NbB (niobium boride) (I4_1/amd, No. 141); PET-OMat-S (machine-learned potential); volume 11.6 Å³/atom [measured: NbB (Cmcm): volume = 11.39 Å³/atom (diffraction)]
intermetallic BaIrAl2In2 (Pmc2_1, No. 26); HSE06; volume 23.4 Å³/atom
La2Yb2Se5S (Cm); GGA-PBEsol; volume 25.4 Å³/atom
Cu2Ni5 (C2/m); EAM (force field); volume 11.2 Å³/atom
intermetallic Rb4Al2InGa3 (Cm, No. 8); PET-OMat-S (machine-learned potential); volume 32.8 Å³/atom
intermetallic IrRhAl2 (Fm-3m, No. 225); r²SCAN; volume 13.3 Å³/atom
intermetallic Sc4Hf3TiIr6 (Cm, No. 8); PET-MAD-S 1.6 (machine-learned potential); volume 18.6 Å³/atom
YScInN3 (yttrium scandium indium nitride) (P4/nmm, No. 129); GGA-PBEsol; volume 12.8 Å³/atom
intermetallic Ir2Rh3Pt2 (C2/m, No. 12); BEEF-vdW; volume 14.8 Å³/atom
Ta2Nb4CN5 (C2/m); r²SCAN+SOC; volume 10.7 Å³/atom
intermetallic Y5RuIr4 (P4/mmm, No. 123); MACE-MPA-0 (machine-learned potential); volume 20.2 Å³/atom
intermetallic Hf4MoWPb2 (P4/mmm, No. 123); GGA-PBEsol; volume 20.0 Å³/atom
SrCo2P4 (strontium cobalt phosphide) (I4/mmm, No. 139); r²SCAN; volume 16.4 Å³/atom
AuPO4 (I-4, No. 82); rSCAN; volume 12.4 Å³/atom
KLiSeO4 (Imm2, No. 44); r²SCAN; volume 18.4 Å³/atom
NiAuIn4 (P4/mmm); PET-OMat-S (machine-learned potential); volume 22.3 Å³/atom
Sr4SiGe3F4 (Pm, No. 6); PET-MAD-S 1.6+D3(BJ) (machine-learned potential); volume 20.3 Å³/atom
Mg2Cd4Se5Te (Cm, No. 8); GGA-PBEsol; volume 28.6 Å³/atom
CsI2F (P4/mmm); HSE06; volume 39.9 Å³/atom
SrRuSb2 (strontium ruthenium antimonide) (P4/nmm, No. 129); PET-OMAD-S (machine-learned potential); volume 25.5 Å³/atom
intermetallic MoIr8 (I4/mmm, No. 139); GGA-PBEsol; volume 14.1 Å³/atom
L12 CrNi3 (Pm-3m, No. 221); OFR2; volume 10.7 Å³/atom
Sc2Se (scandium selenide) (Pnma, No. 62); PET-OMat-S (machine-learned potential); volume 20.6 Å³/atom
intermetallic SmCu2In (Fm-3m, No. 225); SevenNet-0 (machine-learned potential) (remark: not the ground state); volume 19.1 Å³/atom [measured: volume = 19.07 Å³/atom (diffraction)]
intermetallic Ba2ZnAl (R3m, No. 160); PET-MAD-S 1.6 (machine-learned potential); volume 42.2 Å³/atom
intermetallic Ta3Mo2Fe (P4/mmm, No. 123); r²SCAN; volume 16.0 Å³/atom
intermetallic VFe2Pd4Pt2 (C2/m, No. 12); r²SCAN (remark: doubtful); volume 14.3 Å³/atom
InAl2Ga2Sb5 (indium aluminum gallium antimonide) (Imm2, No. 44); MACE-MPA-0+D3(BJ) (machine-learned potential); volume 29.8 Å³/atom
intermetallic Ag4Ni5 (C2/m, No. 12); r²SCAN; volume 13.6 Å³/atom
Cr2ZnN (chromium zinc nitride) (Cmcm, No. 63); r²SCAN; volume 10.6 Å³/atom
RbLiWO4 (I-4); HSE06; volume 19.2 Å³/atom
Cu2HfS3 (P21/m); GGA-PBEsol; volume 18.3 Å³/atom